Simulation summary

- FeCo2PtN (No. 123), (001) plane strained biaxially by -2%: DFT-PBEsol (remark: doubtful) density of electronic states g(E) within roughly 0.2 eV on either side of the Fermi level 0.826 states/eV per atom, MAE (positive for easy axis) -0.006 meV atom⁻¹, magnetocrystalline anisotropy energy per unit volume (positive values favor an easy axis) -0.094 MJ/m³
- Zr2RuGe2 (No. 127), uniaxially strained by -0.5% along [110]: DFT-r2SCAN density of electronic states g(E) within roughly 0.2 eV on either side of the Fermi level 0.305 states/eV per atom, strain energy 0.368 meV atom⁻¹, applied uniaxial stress (σ > 0 for tension) -1.342 GPa
- TiNb3Ga4 (No. 25): r²SCAN+SOC density of electronic states g(E) within roughly 0.2 eV on either side of the Fermi level 0.383 states/eV per atom
- Fe2Pt3Ni2 (No. 8), (010) plane strained biaxially by -1%: rMS-RPBEl density of electronic states g(E) within roughly 0.2 eV on either side of the Fermi level 0.834 states/eV per atom, spin polarization near EF -47.90 %, largest on-site spin moment 3.046 μ_B
- PtAl (R-3m), on the lattice of PtCu: DFT-r2SCAN density of electronic states g(E) within roughly 0.2 eV on either side of the Fermi level 0.329 states/eV per atom, avg. Fermi velocity vF 8.130 10⁵ m/s, Voigt–Reuss–Hill shear modulus 101.7 GPa, Hill-averaged Young's modulus 272.1 GPa, C11 493.7 GPa, C12 243.9 GPa
- Co3CuAg4 (No. 123): mBEEF density of electronic states g(E) within roughly 0.2 eV on either side of the Fermi level 0.382 states/eV per atom, spin polarization near EF -39.61 %, largest on-site spin moment 2.017 μ_B
- full-Heusler ZrCo2Sn: DFT (LDA) density of electronic states g(E) within roughly 0.2 eV on either side of the Fermi level 0.739 states/eV per atom, avg. Fermi velocity vF 2.246 10⁵ m/s, spin polarization near EF -19.67 %, largest on-site spin moment 0.886 μ_B
- alpha-Fe2O3 (No. 167): optB88-vdW+SOC density of electronic states g(E) within roughly 0.2 eV on either side of the Fermi level 1.338 states/eV per atom, largest on-site spin moment 2.779 μ_B, magnitude of the largest atomic orbital magnetic moment 0.086 μ_B; vs measured: ordered moment 4.9 μB (α, for Fe)
- HfVO4 (No. 119): r²SCAN+rVV10 density of electronic states g(E) within roughly 0.2 eV on either side of the Fermi level 0.566 states/eV per atom, spin polarization near EF 100 %, largest on-site spin moment 1.084 μ_B
- CoSn8 (No. 189): r²SCAN+rVV10 (remark: doubtful) density of electronic states g(E) within roughly 0.2 eV on either side of the Fermi level 0.498 states/eV per atom
- L10 CoNi (No. 123), Cmmm starting structure: DFT-PBEsol density of electronic states g(E) within roughly 0.2 eV on either side of the Fermi level 1.118 states/eV per atom, avg. Fermi velocity vF 3.314 10⁵ m/s, spin polarization near EF -73.02 %, largest on-site spin moment 1.671 μ_B, total energy with respect to the P4/mmm structure -0.09 meV atom⁻¹; vs measured: CoNi (alloy, Fm-3m): ordered moment 1.8 μB (for Co, neutron diffuse scattering)
- NiAgCuAl (Pmmm): WC density of electronic states g(E) within roughly 0.2 eV on either side of the Fermi level 0.435 states/eV per atom, avg. Fermi velocity vF 5.819 10⁵ m/s
- Co4NiSi5 (P4/m): AM05 density of electronic states g(E) within roughly 0.2 eV on either side of the Fermi level 0.611 states/eV per atom, spin polarization near EF -0.20 %, largest on-site spin moment 0.075 μ_B
- VCrMnGe (No. 216): DFT (LDA) density of electronic states g(E) within roughly 0.2 eV on either side of the Fermi level 1.045 states/eV per atom, avg. Fermi velocity vF 2.295 10⁵ m/s, spin polarization near EF -4.56 %, largest on-site spin moment 0.406 μ_B
- TbTeF (No. 129): DFT-PBEsol density of electronic states g(E) within roughly 0.2 eV on either side of the Fermi level 2.462 states/eV per atom, spin polarization near EF -93.79 %, largest on-site spin moment 5.708 μ_B
- SrLaPt2P2 (No. 164), (0001) plane strained biaxially by -2%: DFT-PBEsol density of electronic states g(E) within roughly 0.2 eV on either side of the Fermi level 0.295 states/eV per atom, strain energy 15.34 meV atom⁻¹, ⟨σ∥⟩ (tension positive) -5.766 GPa
- W4Fe5Ge (No. 123): DFT-r2SCAN density of electronic states g(E) within roughly 0.2 eV on either side of the Fermi level 0.638 states/eV per atom, spin polarization near EF 8.19 %, largest on-site spin moment 2.258 μ_B
- Ba2Li6In (P-3m1): DFT-PBEsol density of electronic states g(E) within roughly 0.2 eV on either side of the Fermi level 0.568 states/eV per atom, C11 26.61 GPa, C12 10.65 GPa, C13 10.92 GPa, C33 23.93 GPa, C44 -1.89 GPa
- La5Ag4Sn (No. 123), [110], [001] shear strain component = +1.12%: DFT (LDA) density of electronic states g(E) within roughly 0.2 eV on either side of the Fermi level 1.086 states/eV per atom
- YPt2Ge2 (No. 129): DFT-r2SCAN density of electronic states g(E) within roughly 0.2 eV on either side of the Fermi level 0.491 states/eV per atom
- Sr5Ag (No. 123), (100) plane strained biaxially by +2%: DFT-HSE06 density of electronic states g(E) within roughly 0.2 eV on either side of the Fermi level 0.984 states/eV per atom, ⟨σ∥⟩ (tension positive) 0.606 GPa
- GaAl2C (No. 166): DFT-PBEsol density of electronic states g(E) within roughly 0.2 eV on either side of the Fermi level 0.125 states/eV per atom
- Ta3Ir2PdGaAl2 (No. 38): DFT-r2SCAN density of electronic states g(E) within roughly 0.2 eV on either side of the Fermi level 0.457 states/eV per atom
- ZrPd3 (No. 221), constrained to the YPd3 lattice: DFT-r2SCAN density of electronic states g(E) within roughly 0.2 eV on either side of the Fermi level 0.555 states/eV per atom, avg. Fermi velocity vF 2.146 10⁵ m/s, Poisson's ratio νH in the Hill approximation 0.294, vL (polycrystal) 4.620 km/s, S-wave velocity of the polycrystalline material 2.495 km/s, elastic-constant Debye temperature TD 321.0 K